TiLa2CaO6 (P21/c), uniaxial strain ∥ [010]: -1.5% by DFT (PBEsol) → mean atomic volume 13.3 A^3/atom
AlB4N4P (R3m), (0001) in-plane biaxial strain of +0.75% by MACE-MPA-0 (machine-learned potential) → mean atomic volume 8.0 A^3/atom
ordered AlSb0.25As0.75 (P-43m) by DFT (PBEsol) → mean atomic volume 24.7 A^3/atom
ordered Cd0.5Hg0.5Se (P-4m2) by DFT (PBE) → mean atomic volume 30.3 A^3/atom
InGa3N4 (Cm), +3% biaxial strain in the (100) plane by DFT-LDA → mean atomic volume 12.5 A^3/atom
anatase HfO2, (001) in-plane biaxial strain of -0.5% by vdW-DF → mean atomic volume 14.5 A^3/atom [expt.: unstrained HfO2 (P21/c): volume = 11.53 Å³/atom (diffraction)]
Ti3CN2 (C2/m) by r2SCAN meta-GGA → mean atomic volume 9.7 A^3/atom
VHfO4 (P4/mmm) by DFT (PBEsol) → mean atomic volume 9.6 A^3/atom
ordered Si0.5Ge0.5 (Pmma), (100) in-plane biaxial strain of -2% by PET-OMAD-S (machine-learned potential) → mean atomic volume 20.7 A^3/atom
AlInSc3N5 (Cm), (100) in-plane biaxial strain of +2.4% by SevenNet-l3i5+D3(BJ) (machine-learned potential) → mean atomic volume 11.3 A^3/atom
ordered HgSe0.5Te0.5 (P3m1) by AM05 → mean atomic volume 33.1 A^3/atom
Zn2MgS2Se (P3m1), at p = 2 GPa by DFT-LDA → mean atomic volume 20.4 A^3/atom
rock-salt InN, uniaxial strain ∥ [001]: -0.8% by DFT (PBE) → mean atomic volume 13.0 A^3/atom [expt.: unstrained InN (P63mc): volume = 15.39 Å³/atom (diffraction)]
CoAuAs2 (P-3m1) by WC → mean atomic volume 16.4 A^3/atom
Ge2Si (P3m1) by SevenNet-l3i5 (machine-learned potential) → mean atomic volume 22.5 A^3/atom
Pd3Co5 (Pm) by DFT (PBEsol) → mean atomic volume 12.1 A^3/atom